Calculations on TaPtS4 (P2/m) with PBE+D3(BJ) yield a cell length a of 5.490 angstrom, a b lattice parameter of 3.496 angstrom, a unit-cell parameter c of 5.971 angstrom, a volumetric mass density of 7.308 g/cm^3, a mean nearest-neighbour distance of 2.425 angstrom and a conventional unit cell angle β of 90.52 °. With GGA-PBE, we obtain for LuNi2B2C (No. 139) (+0.5% biaxial strain parallel to (110)) a cell length a of 3.481 angstrom, a unit-cell parameter c of 10.59 angstrom, a volumetric mass density of 8.439 g/cm^3, a mean nearest-neighbour distance of 1.852 angstrom, a shortest center-to-vertex distance in the C coordination polyhedron of 1.495 angstrom and a distance from carbon to the furthest atom in its first coordination sphere of 1.495 angstrom. When unstrained LuNi2B2C (I4/mmm) is measured, a = 3.462 Å (298 K). With r²SCAN, we obtain for LiBiHfTiO6 (F-43m) (at 12 GPa) a cell length a of 7.771 angstrom, a volumetric mass density of 7.620 g/cm^3, a mean nearest-neighbour distance of 2.074 angstrom, a shortest center-to-vertex distance in the Hf coordination polyhedron of 1.993 angstrom, a distance from hafnium to the furthest atom in its first coordination sphere of 1.993 angstrom and a relative volume variation of -5.435 %. With GGA-PBEsol, we obtain for ZrCuPb2 (No. 129) (+2.4% biaxial strain parallel to (001)) a cell length a of 4.414 angstrom, a unit-cell parameter c of 8.884 angstrom, a volumetric mass density of 10.92 g/cm^3, a mean nearest-neighbour distance of 2.884 angstrom, a shortest center-to-vertex distance in the Zr coordination polyhedron of 2.978 angstrom and a distance from zirconium to the furthest atom in its first coordination sphere of 3.292 angstrom. Calculations on ScTaO4 (No. 36) with GGA-PBEsol yield a cell length a of 3.717 angstrom, a b lattice parameter of 15.70 angstrom, a unit-cell parameter c of 5.194 angstrom, a volumetric mass density of 6.352 g/cm^3, a mean nearest-neighbour distance of 1.955 angstrom and a shortest center-to-vertex distance in the O coordination polyhedron of 1.841 angstrom. With r²SCAN, we obtain for a freestanding sheet of TaSn3Se8 a cell length a of 6.667 angstrom, a b lattice parameter of 7.626 angstrom, a mean nearest-neighbour distance of 2.650 angstrom, a z_max − z_min of the atomic positions of 3.152 angstrom, a shortest center-to-vertex distance in the Sn coordination polyhedron of 2.705 angstrom and a distance from tin to the furthest atom in its first coordination sphere of 2.751 angstrom. Calculations on AlP (No. 186) (P = 10 GPa) with DFT-LDA yield a cell length a of 3.723 angstrom, a unit-cell parameter c of 6.126 angstrom, a volumetric mass density of 2.618 g/cm^3, a mean nearest-neighbour distance of 2.283 angstrom and a mean Al-site bond distance (CN = 4) of 2.285 angstrom. Measurements on AlP (zincblende, F-43m) at ambient pressure find a density of 2.424 g/cm³ (calculated from crystal structure). Calculations on SnSi2CGe2 (Cm) with r²SCAN yield a cell length a of 12.56 angstrom, a b lattice parameter of 3.681 angstrom, a unit-cell parameter c of 5.381 angstrom, a volumetric mass density of 4.876 g/cm^3, a mean nearest-neighbour distance of 2.139 angstrom and a conventional unit cell angle β of 114.5 °. With r²SCAN, we obtain for gaspéite (NiCO3) (spin-restricted) a cell length a of 4.552 angstrom, a unit-cell parameter c of 14.68 angstrom, a volumetric mass density of 4.491 g/cm^3 and a mean nearest-neighbour distance of 1.444 angstrom. Experiment gives NiCO3 (R-3c) a density of 4.39 g/cm³ (298 K). Experiment gives NiCO3 (calcite type, R-3c) a = 4.598, c = 14.723 Å (299 K, X-ray diffraction). With GGA-PBEsol, we obtain for TaNbAsP (No. 44) (-1.5% strain applied along the [100] axis) a cell length a of 3.311 angstrom, a b lattice parameter of 3.409 angstrom, a unit-cell parameter c of 11.51 angstrom, a volumetric mass density of 9.710 g/cm^3, a mean nearest-neighbour distance of 2.533 angstrom and a shortest center-to-vertex distance in the P coordination polyhedron of 2.505 angstrom. Calculations on Pt3NiGeSi3 (No. 6) (P = 5 GPa) with GGA-PBEsol yield a cell length a of 5.444 angstrom, a b lattice parameter of 3.538 angstrom, a unit-cell parameter c of 5.853 angstrom, a volumetric mass density of 11.80 g/cm^3 and a mean nearest-neighbour distance of 2.366 angstrom. Calculations on Fe4Co3Ni (P4/mmm) with GGA-PBEsol yield a cell length a of 2.815 angstrom, a unit-cell parameter c of 11.10 angstrom, a volumetric mass density of 8.660 g/cm^3, a mean nearest-neighbour distance of 2.422 angstrom, a shortest center-to-vertex distance in the Co coordination polyhedron of 2.415 angstrom and a distance from cobalt to the furthest atom in its first coordination sphere of 2.432 angstrom. With GGA-PBEsol, we obtain for CoPd3Si4 (Pm) (-2.4% biaxial strain in the (001) plane) a cell length a of 5.336 angstrom, a b lattice parameter of 3.261 angstrom, a unit-cell parameter c of 6.160 angstrom, a volumetric mass density of 7.600 g/cm^3, a mean nearest-neighbour distance of 2.344 angstrom and a shortest center-to-vertex distance in the Si coordination polyhedron of 2.290 angstrom. With r²SCAN, we obtain for LaYIn2O6 (No. 156) (P = 6 GPa) a cell length a of 3.628 angstrom, a unit-cell parameter c of 11.46 angstrom, a volumetric mass density of 7.034 g/cm^3, a mean nearest-neighbour distance of 2.245 angstrom, a shortest center-to-vertex distance in the O coordination polyhedron of 2.147 angstrom and a distance from oxygen to the furthest atom in its first coordination sphere of 3.116 angstrom. With GGA-PBE, we obtain for scheelite LaNbO4 (P = 3 GPa) a cell length a of 5.395 angstrom, a unit-cell parameter c of 11.59 angstrom, a volumetric mass density of 5.824 g/cm^3, a mean nearest-neighbour distance of 1.976 angstrom, a shortest center-to-vertex distance in the La coordination polyhedron of 2.496 angstrom and a distance from lanthanum to the furthest atom in its first coordination sphere of 2.504 angstrom. In the lab, LaNbO4 (monoclinic, C2/c) at ambient pressure shows a density of 5.906 g/cm³ (powder, X-ray density, XRD unit cell). With GGA-PBEsol, we obtain for RbLaSn2O6 (P4/mmm) a cell length a of 4.072 angstrom, a unit-cell parameter c of 8.197 angstrom, a volumetric mass density of 6.817 g/cm^3 and a mean nearest-neighbour distance of 2.196 angstrom. Calculations on TaNbP2 (Pmm2) (+1% uniaxial strain along [010]) with GGA-PBEsol yield a cell length a of 3.304 angstrom, a b lattice parameter of 3.349 angstrom, a unit-cell parameter c of 11.25 angstrom, a volumetric mass density of 8.963 g/cm^3, a mean nearest-neighbour distance of 2.516 angstrom and a shortest center-to-vertex distance in the Nb coordination polyhedron of 2.514 angstrom. Calculations on Pb2ZrTiO6 (I4/m) (+2.4% biaxial strain in the (001) plane) with GGA-PBEsol yield a cell length a of 5.788 angstrom, a unit-cell parameter c of 7.979 angstrom, a volumetric mass density of 8.070 g/cm^3, a mean nearest-neighbour distance of 2.121 angstrom, a shortest center-to-vertex distance in the Pb coordination polyhedron of 2.665 angstrom and a distance from lead to the furthest atom in its first coordination sphere of 3.065 angstrom. Calculations on BaCo2Si2 (No. 14) with GGA-PBE yield a cell length a of 7.695 angstrom, a b lattice parameter of 6.418 angstrom, a unit-cell parameter c of 7.441 angstrom and a conventional unit cell angle β of 93.00 °. Calculations on HfWO5 (No. 31) (-1.2% strain applied along the [100] axis) with GGA-PBE yield a cell length a of 3.814 angstrom, a b lattice parameter of 3.949 angstrom, a unit-cell parameter c of 13.43 angstrom, a volumetric mass density of 7.261 g/cm^3, a mean nearest-neighbour distance of 1.902 angstrom and a shortest center-to-vertex distance in the W coordination polyhedron of 1.779 angstrom. Calculations on BaAg2TiSe4 (No. 23) with GGA-PBEsol yield a cell length a of 6.614 angstrom, a b lattice parameter of 7.489 angstrom, a unit-cell parameter c of 8.386 angstrom, a volumetric mass density of 5.731 g/cm^3, a mean nearest-neighbour distance of 2.554 angstrom and a shortest center-to-vertex distance in the Se coordination polyhedron of 2.400 angstrom. Calculations on Bi2Te3 (No. 166) with PBE+D3(BJ) yield a cell length a of 4.387 angstrom, a unit-cell parameter c of 30.26 angstrom, a volumetric mass density of 7.909 g/cm^3, a mean nearest-neighbour distance of 3.104 angstrom, a shortest center-to-vertex distance in the Bi coordination polyhedron of 3.070 angstrom and a distance from bismuth to the furthest atom in its first coordination sphere of 3.242 angstrom. As measured, it has a = 4.39, c = 30.6 Å (tellurobismuthite) and a density of 7.74 g/cm³ (tellurobismuthite). Calculations on TiZn (No. 221) (P = 9 GPa) with GGA-PBEsol yield a cell length a of 3.037 angstrom, a volumetric mass density of 6.716 g/cm^3, a mean nearest-neighbour distance of 2.630 angstrom and a mean Zn-site bond distance (CN = 8) of 2.630 angstrom. In experiments on TiZn (B2 (CsCl type), Pm-3m) at ambient pressure, a = 3.146 Å. With r²SCAN, we obtain for ruthenarsenite (RuAs) (-1% strain applied along the [001] axis) a cell length a of 5.697 angstrom, a b lattice parameter of 3.401 angstrom, a unit-cell parameter c of 6.272 angstrom, a volumetric mass density of 9.618 g/cm^3, a mean nearest-neighbour distance of 2.456 angstrom and a shortest center-to-vertex distance in the As coordination polyhedron of 2.456 angstrom. In the lab, RuAs (Pnma) shows a = 5.717, b = 3.338, c = 6.313 Å (powder X-ray diffraction, on the paper's own axes). With GGA-PBEsol, we obtain for ZrTaNb2N4 (No. 166) (P = 4 GPa) a cell length a of 3.113 angstrom, a unit-cell parameter c of 30.47 angstrom, a volumetric mass density of 10.02 g/cm^3, a mean nearest-neighbour distance of 2.183 angstrom, a shortest center-to-vertex distance in the N coordination polyhedron of 2.160 angstrom and a distance from nitrogen to the furthest atom in its first coordination sphere of 2.236 angstrom. With GGA-PBE, we obtain for Nd2Cr17C3 (R-3m) a cell length a of 8.813 angstrom and a unit-cell parameter c of 12.60 angstrom. With rev-vdW-DF2, we obtain for WMo3Te8 (No. 44) (+2.4% strain applied along the [001] axis) a cell length a of 3.518 angstrom, a b lattice parameter of 28.00 angstrom, a unit-cell parameter c of 6.270 angstrom, a volumetric mass density of 8.027 g/cm^3, a mean nearest-neighbour distance of 2.733 angstrom and a shortest center-to-vertex distance in the W coordination polyhedron of 2.737 angstrom. With GGA-PBEsol, we obtain for MnFe2PtNi12 (No. 166) a cell length a of 4.984 angstrom, a unit-cell parameter c of 24.44 angstrom, a volumetric mass density of 10.10 g/cm^3 and a mean nearest-neighbour distance of 2.470 angstrom. With r²SCAN, we obtain for NbTaCSi (R3m) (at 10 GPa) a cell length a of 3.117 angstrom, a unit-cell parameter c of 19.25 angstrom, a volumetric mass density of 9.651 g/cm^3 and a mean nearest-neighbour distance of 2.290 angstrom. With GGA-PBEsol, we obtain for Mg3Se2Te (No. 156) (-0.75% biaxial strain parallel to (0001)) a cell length a of 4.298 angstrom, a unit-cell parameter c of 21.12 angstrom, a volumetric mass density of 3.522 g/cm^3, a mean nearest-neighbour distance of 2.600 angstrom, a shortest center-to-vertex distance in the Mg coordination polyhedron of 2.571 angstrom and a distance from magnesium to the furthest atom in its first coordination sphere of 2.789 angstrom. Calculations on Pt2GeSi (Pmma) with GGA-PBE yield a cell length a of 4.973 angstrom, a b lattice parameter of 4.979 angstrom, a unit-cell parameter c of 5.051 angstrom, a volumetric mass density of 13.04 g/cm^3, a mean nearest-neighbour distance of 2.501 angstrom and a shortest center-to-vertex distance in the Ge coordination polyhedron of 2.497 angstrom. Calculations on CaMn2As2 (No. 164) (-1% biaxial strain parallel to (0001)) with GGA-PBE yield a cell length a of 4.117 angstrom, a unit-cell parameter c of 7.003 angstrom, a volumetric mass density of 4.842 g/cm^3, a mean nearest-neighbour distance of 2.551 angstrom, a shortest center-to-vertex distance in the Ca coordination polyhedron of 3.011 angstrom and a distance from calcium to the furthest atom in its first coordination sphere of 3.011 angstrom. Experimentally, unstrained CaMn2As2 (trigonal CaAl2Si2-type, P-3m1) has a = 4.238, c = 7.033 Å (300 K, hexagonal setting, powder XRD Rietveld).